According to hybrid DFT (HSE06), trigonal Ru7Rh2 (P-31m) has an atomic volume of 13.3 Å^3/atom.
At the hybrid DFT (HSE06) level, tetragonal ZrGeSb (P4/nmm) (-1% [001] uniaxial strain) shows an atomic volume of 20.7 Å^3/atom.
At the DFT (PBEsol) level, cubic CsNaTa2O6 (Fm-3m) shows an atomic volume of 13.1 Å^3/atom.
At the DFT (r2SCAN) level, tetragonal Ni2B (I4/mcm) (+2.4% [001] uniaxial strain) shows an atomic volume of 8.6 Å^3/atom. Experimentally, unstrained Ni2B (I4/mcm) has a volume of 8.82 Å³/atom (diffraction).